* indium germanate (Fd3̄m): HSE06 calculated least direct gap 3.12 eV, calculated band gap with spin-orbit coupling 3.09 eV [lab value: In2Ge2O7 (C2/m): band gap = 4.43 eV]
* YAlO3 (Pnma): HSE06 calculated least direct gap 7.36 eV
* Tl₂SeBr₄ (I4/mmm): HSEsol calculated least direct gap 2.57 eV, calculated band gap with spin-orbit coupling 2.17 eV, density 5.64 g/cm³, energy above competing phases 48 meV/atom
* KLi6TaO6 (R-3m): HSE06 calculated least direct gap 6.37 eV, calculated band gap with spin-orbit coupling 6.14 eV, density 4.27 g/cm³, energy above competing phases -26 meV/atom
* TlYSe4 (P4/nbm): HSE06 calculated least direct gap 2.17 eV, calculated band gap with spin-orbit coupling 1.04 eV
* gallium antimonide: HSEsol calculated least direct gap 0.89 eV, calculated band gap with spin-orbit coupling 0.65 eV, density 5.67 g/cm³, energy above competing phases -228 meV/atom [lab value: band gap = 0.81 eV (zincblende, 4 K), band gap = 0.68 eV (sphalerite, 298 K), density = 5.61 g/cm³ (300 K)]
* spinel Mn ferrite: HSE06 calculated least direct gap 1.34 eV
* NaMgSb (P4/nmm): HSE06 calculated least direct gap 1.72 eV
* Sr2CaAs2 (Ibam): HSE06 calculated least direct gap 1.92 eV
* BaIn₂O₄ (P6₃): HSE06 calculated least direct gap 3.04 eV [lab value: BaIn2O4 (monoclinic, P21/c): band gap = 2.8 eV (powder, diffuse reflectance)]
* Ba₃FeNb₂O₉ (C2/m): r2SCAN+U calculated least direct gap 1.71 eV
* Ba2TiO4 (P21/c): HSE06 calculated least direct gap 5.87 eV
* Ag₂FeI₄ (I4̄2m): r2SCANh calculated least direct gap 2.20 eV, density 4.93 g/cm³, energy above competing phases 3 meV/atom
* Al₂TeSe₂ (I4₁md): HSE06 calculated least direct gap 3.28 eV
* ScInSe₃ (Cmc2₁): HSE06+D3 calculated least direct gap 2.11 eV, density 5.21 g/cm³, energy above competing phases 29 meV/atom
* strontium tellurite (R3̄): HSE06 calculated least direct gap 4.81 eV, calculated band gap with spin-orbit coupling 4.77 eV
* Ba₂Al₆O₁₁ (Pnnm): PBE0 calculated least direct gap 6.76 eV, calculated band gap with spin-orbit coupling 6.75 eV, density 4.29 g/cm³, energy above competing phases -3 meV/atom
* pyrochlore gadolinium stannate: HSE06 calculated least direct gap 4.53 eV [lab value: band gap = 4.9 eV (experimental value quoted from Pei et al.)]
* Mo₂SeS₃ (P3m1): HSE06 calculated least direct gap 1.73 eV
* Sr2GaSbO6 (I4/m): HSE06 calculated least direct gap 3.24 eV
* Al₁₀Si₂O₁₉ (Pm): HSE06 calculated least direct gap 5.81 eV
* B2S2O9 (C2): HSE06+D3 calculated least direct gap 9.48 eV, density 2.74 g/cm³, energy above competing phases -64 meV/atom
* Cu2ZnSiTe2S2 (C2): HSE06 calculated least direct gap 1.83 eV
* ilmenite NiTiO3 (R-3): HSE06 calculated least direct gap 4.23 eV
* cubic boron arsenide (F4̄3m): B3LYP calculated least direct gap 4.54 eV, density 5.08 g/cm³, energy above competing phases 74 meV/atom [lab value: smallest direct gap = 4.12 eV (zinc blende, 300 K, spectroscopic ellipsometry), density = 5.22 g/cm³ (zincblende, 300 K)]
* BaAlBO₄ (Cm): HSE06 calculated least direct gap 6.11 eV, calculated band gap with spin-orbit coupling 6.07 eV, density 4.20 g/cm³, energy above competing phases 24 meV/atom
* sodium hexabromorhenate (R3̄): HSE06 calculated least direct gap 2.86 eV, calculated band gap with spin-orbit coupling 2.59 eV
* AlGeP (R3m): HSE06 calculated least direct gap 1.76 eV
* AgInTeSe (Cc): HSE06 calculated least direct gap 0.92 eV
* CuMg₂InS₄ (I4̄2m): HSE06 calculated least direct gap 2.47 eV, density 3.33 g/cm³, energy above competing phases 17 meV/atom
* LuSF (R3̄m): HSE06 calculated least direct gap 4.35 eV, density 6.74 g/cm³, energy above competing phases 22 meV/atom [lab value: LuSF (hexagonal β, P63/mmc): density = 6.73 g/cm³ (X-ray density)]
* Cu₂Ga₂Te₃S (C2): HSE06 calculated least direct gap 1.42 eV